r2SCAN+SOC run on Cu3Au-type Ni3Mn finished: net spin moment = 1.38 μB per atom; vs experimental value: saturation moment per atom = 1.1 μB (Cu3Au type, 0 K, ordered state)
r2SCAN meta-GGA run on Ga2FeTe4 (space group #111), uniaxially strained by -3.6% along [001] (remark: not the ground state) finished: net spin moment = 0.57 μB per atom
r2SCAN+rVV10 run on Co4IrTa (space group #216) finished: net spin moment = 1.24 μB per atom
rVV10+SOC run on Ni7Ag (space group #123), keeping the AgCu7 lattice finished: net spin moment = 0.51 μB per atom
DFT (PBEsol) run on RuLaSrBaO6 (space group #146) (remark: not the ground state) finished: net spin moment = 0.30 μB per atom
DFT (PBEsol) run on AuFe (space group #129) finished: net spin moment = 1.34 μB per atom
WC run on D019 InNi3, (11-20) biaxial strain, ε = +3% finished: net spin moment = 0.13 μB per atom
r2SCAN+SOC run on Mn2LuSb2 (space group #164) finished: net spin moment = 0.00 μB per atom
rMS-RPBEl run on CuCo2Ti3 (space group #123), (001) biaxial strain, ε = +3% finished: net spin moment = 0.16 μB per atom
rVV10 run on MnCd2I6 (space group #162) finished: net spin moment = 0.56 μB per atom
PBEsol+SOC run on L12 MnPt3 (space group Pm-3m), +2% biaxial strain in the (111) plane, other dimensions held finished: net spin moment = 1.05 μB per atom; vs experimental value: unstrained MnPt3 (Pm-3m): saturation moment per atom = 1.01 μB
MS2 run on GaCoMn2 (space group #216) (remark: doubtful: the run may have ended in a false, metastable or unconverged electronic or spin state) finished: net spin moment = 2.00 μB per atom; vs experimental value: net moment = 0.512 μB/atom (at 2 K, by magnetometry, on a single crystal)